Calculated properties

compound; space group; system; functional; remark; highest zone-center phonon [cm-1]; expt.
Zr2Ta2SiGe; Imma, no. 74; -; PET-OMAD-S (machine-learned potential); without LO-TO splitting; 341; -
Ba2Cu2ZnO2Se2; I4/mmm, no. 139; -; DFT-PBEsol; without LO-TO splitting; 420; -
BaMg2SbBi; P3m1; -; DFT-r2SCAN; without LO-TO splitting; 239; -
zirconium titanium oxide (Zr3TiO8); P-43m, no. 215; +1.6% (001) biaxial strain; DFT-r2SCAN; without LO-TO splitting; 732; -
LiGeNO; Pmmn, no. 59; -; DFT-PBEsol; without LO-TO splitting; 737; -
wurtzite InP; -; -; DFT-PBEsol; without LO-TO splitting; 327; InP (zincblende, F-43m): highest zone-centre phonon = 308.2 cm⁻¹ (4.2 K, quoted from earlier work)
Hg3Sn2Se2Te3; R3m; -; DFT-r2SCAN; without LO-TO splitting; 148; -
Ta-Pt compound Ta5Pt; C2/m, no. 12; -; EAM (force field); without LO-TO splitting; 163; -
Sc-Zr-Ru-Co compound ScZrRuCo; P4mm, no. 99; +1.2% (100) biaxial strain; PET-OMat-S (machine-learned potential); without LO-TO splitting; 286; -
hafnium titanium oxide (HfTiO4); I41md, no. 109; +3.6% axial strain in the [001] direction; DFT-HSE06; without LO-TO splitting; 819; -
bismuth sulfide (Bi2S3); R-3c, no. 167; -; rev-vdW-DF2; without LO-TO splitting; 275; -
CsCl-type TiAl; -; -; HSEsol; without LO-TO splitting; 335; -